rev-vdW-DF2 predicts that Cu2VTe3 [#11] has a density of states within about 0.4 eV of the Fermi level of 0.530 states/eV per atom, a spin polarisation near the Fermi level of 70.12 % and a largest spin moment on one atom of 1.386 μB.

PBEsol gives Co6Li2CdSi3 [#65] (lattice fixed to that of Co6Zn2CdSi3) (remark: doubtful: the average over energy may be far from the value at the Fermi level itself, and can even change the other way) a density of states within about 0.4 eV of the Fermi level of 0.828 states/eV per atom.

SCAN+rVV10 gives Zr4NiGa [#124] a density of states within about 0.4 eV of the Fermi level of 1.190 states/eV per atom.

r2SCAN predicts that CrTe5 [Cmcm] has a density of states within about 0.4 eV of the Fermi level of 0.412 states/eV per atom, a spin polarisation near the Fermi level of 64.28 % and a largest spin moment on one atom of 3.093 μB.

rev-vdW-DF2 gives Mo2WPt6Cu3 [Cmmm] (+2% biaxial strain in the (001) plane) a density of states within about 0.4 eV of the Fermi level of 0.565 states/eV per atom.

TM gives NbMoSe4 [#164] ([11-20] axis strained uniaxially by +1.5%) a density of states within about 0.4 eV of the Fermi level of 0.396 states/eV per atom.

r2SCAN predicts that AgCu2MnSe4 [#39] has a density of states within about 0.4 eV of the Fermi level of 0.683 states/eV per atom, a spin polarisation near the Fermi level of 23.93 %, a largest spin moment on one atom of 3.807 μB and an energy relative to the I-42m order of 6.534 meV/atom.

HSE06+D3(BJ) predicts that ZrTaReMoS8 [#25] has a density of states within about 0.4 eV of the Fermi level of 0.234 states/eV per atom.

optB88-vdW gives Sr3Rh7Cu2 [R-3m] (at 10 GPa) a density of states within about 0.4 eV of the Fermi level of 1.083 states/eV per atom.

r2SCAN gives TiAlMo12 [P2/m] (at 3 GPa) a density of states within about 0.4 eV of the Fermi level of 0.590 states/eV per atom.

HSEsol gives InGaAlTe4 [I-4] a density of states within about 0.4 eV of the Fermi level of 0.234 states/eV per atom.

r2SCAN gives Ni3PdRu4Bi8 [#164] a density of states within about 0.4 eV of the Fermi level of 0.649 states/eV per atom.

r2SCAN gives Ba3La6Fe2Co [#162] a density of states within about 0.4 eV of the Fermi level of 1.160 states/eV per atom.

TM gives Sc3In3Sb2Te4 [#2] a density of states within about 0.4 eV of the Fermi level of 0.310 states/eV per atom.

PBEsol predicts that Pd2PTe3 [#164] has a density of states within about 0.4 eV of the Fermi level of 0.414 states/eV per atom.

SOGGA predicts that Mo3AlC2 MAX phase has a density of states within about 0.4 eV of the Fermi level of 0.694 states/eV per atom.

r2SCAN predicts that Zr3Co4Si4 [#71] (-2.4% (001) biaxial strain, out-of-plane dimension fixed) has a density of states within about 0.4 eV of the Fermi level of 0.609 states/eV per atom and a mean in-plane stress, positive in tension of -12.28 GPa.

PBEsol predicts that Zn9Se8 [#225] has a density of states within about 0.4 eV of the Fermi level of 0.196 states/eV per atom.

r2SCAN predicts that BaAgNiAl5 [#12] has a density of states within about 0.4 eV of the Fermi level of 0.300 states/eV per atom and an energy relative to the Imm2 order of -11.63 meV/atom.

LDA (VWN) gives Hf2Ta6SiGe3 [#5] a density of states within about 0.4 eV of the Fermi level of 0.583 states/eV per atom.

r²SCAN-L predicts that BeCu2GeSe4 [Ama2] has a density of states within about 0.4 eV of the Fermi level of 0.372 states/eV per atom.

HSE12s predicts that Co3Ga2SnGe [C2/c] (no spin) has a density of states within about 0.4 eV of the Fermi level of 0.303 states/eV per atom.

AM05 predicts that CaGaP2O8 [#12] (lattice fixed to that of BaGaP2O8) has a density of states within about 0.4 eV of the Fermi level of 0.663 states/eV per atom.

r2SCAN predicts that Ta2MnCuPt12 [#139] ((001) biaxial strain, ε = +1%) has a density of states within about 0.4 eV of the Fermi level of 0.574 states/eV per atom, a spin polarisation near the Fermi level of 4.51 % and a largest spin moment on one atom of 4.164 μB.

r2SCAN predicts that NbW3S7Se [#156] has a density of states within about 0.4 eV of the Fermi level of 0.202 states/eV per atom.

r2SCAN predicts that VFe5S8 [#6] ((001) biaxial strain, ε = -0.8%) has a density of states within about 0.4 eV of the Fermi level of 0.647 states/eV per atom, an energy relative to the unstrained cell of 1.137 meV/atom and a mean in-plane stress, positive in tension of -1.374 GPa.

vdW-DF2 predicts that VAu4 [#87] (ferromagnetic alignment) has a density of states within about 0.4 eV of the Fermi level of 0.741 states/eV per atom, a spin polarisation near the Fermi level of 59.91 % and a largest spin moment on one atom of 1.570 μB. Experiment gives VAu4 (I4/m) an ordered moment of 1 μB (for V, pulsed-field magnetization).

vdW-DF3-opt1 predicts that Ta2W2S7Te [#156] has a density of states within about 0.4 eV of the Fermi level of 0.363 states/eV per atom.

PBEsol gives Fe2Sn [#164] (FM ordering) a density of states within about 0.4 eV of the Fermi level of 1.065 states/eV per atom, a spin polarisation near the Fermi level of -40.31 % and a largest spin moment on one atom of 2.619 μB.

GFN1-xTB (tight binding) predicts that ZrNb3Se8 [R-3m] (-2.4% biaxial strain in the (0001) plane) (remark: doubtful: it relaxed to a cell whose proportions differ from the given one's by over 8%) has a density of states within about 0.4 eV of the Fermi level of 1.010 states/eV per atom, an energy relative to the unstrained cell of 3.809 meV/atom and a mean in-plane stress, positive in tension of -1.600 GPa.

BEEF-vdW gives Hg5Cd2Te7 [#166] a density of states within about 0.4 eV of the Fermi level of 0.506 states/eV per atom.

SCAN gives Sn3Ge7Si2 [Cm] (+2% biaxial strain in the (010) plane) a density of states within about 0.4 eV of the Fermi level of 0.143 states/eV per atom.